| Crystal | Symmetry | System | Method | Remark | Calculated E_g [eV] | measured |
|---|---|---|---|---|---|---|
| Mg2Cd3Se5 | #166 | +1.8% [1-100]/[11-20] shear strain | DFT-PBEsol | - | 0.19 | - |
| Ta3NbGa2B2 | #8 | - | DFT-r2SCAN | - | 0.00 | - |
| Mn5As | #65 | - | rev-vdW-DF2 | doubtful | 0.00 | - |
| Sr3CaCu2 | #123 | - | WC | - | 0.00 | - |
| LiLu2RuO6 | #14 | uniaxial strain ∥ [010]: -2.4%, transverse dimensions constant | HISS | - | 3.19 | - |
| AgCoB | #129 | - | DFT-HSE06 | - | 0.00 | - |
| YPt2Zn3 | #44 | lattice fixed to that of YPt2Au3 | DFT-HSE06 | - | 0.00 | - |
| RbLiGa2S4 | #82 | +3% equibiaxial strain in (100) | DFT (LDA) | - | 2.10 | - |
| SrCaZrPbO6 | R3 | - | HSEsol+SOC | - | 3.86 | - |
| SrCaS6 | P-4 | - | AM05 | - | 1.35 | - |
| LaNbO4 | I41/a | - | SOGGA | - | 4.13 | LaNbO4 (C2/c): optical gap 4.35 eV (from a fit that allows for excitons, at an unstated temperature, by diffuse reflectance, on a powder) |
| ScMo2B4 | #71 | - | DFT-PBEsol | - | 0.00 | - |
| WTa5C6 | #21 | - | DFT-PBEsol | - | 0.00 | - |
| SrClBr | #129 | - | DFT (LDA) | - | 4.11 | - |
| BeMgSn2P4 | I-42m | on the lattice of BeMgSn2As4 | DFT-HSE06 | - | 1.18 | - |
| La2Rh4NiPdB2 | #139 | - | SCAN+rVV10 | - | 0.00 | - |
| CsK2In2I5 | #12 | - | evGW0@r²SCAN | - | 3.74 | - |
| BeHgZnSe3 | Imm2 | on the lattice of BeHgZnS3 | DSH | - | 2.54 | - |
| SrGe2Te3 | #164 | - | DFT-PBEsol | - | 1.04 | - |
| InAl2As2Sb | #6 | lattice fixed to that of GaAl2As2Sb | DFT-HSE06 | - | 0.98 | - |
| Ti4Co7Ni | #10 | - | DFT-HSE06 | - | 0.00 | - |
| Bi2OSe2 | #36 | - | DFT-HSE06 | - | 1.60 | - |
| NaIF2 | #194 | - | TPSS | - | 0.89 | - |
| Hf2IrRh | #225 | - | HSEsol+SOC | - | 0.00 | - |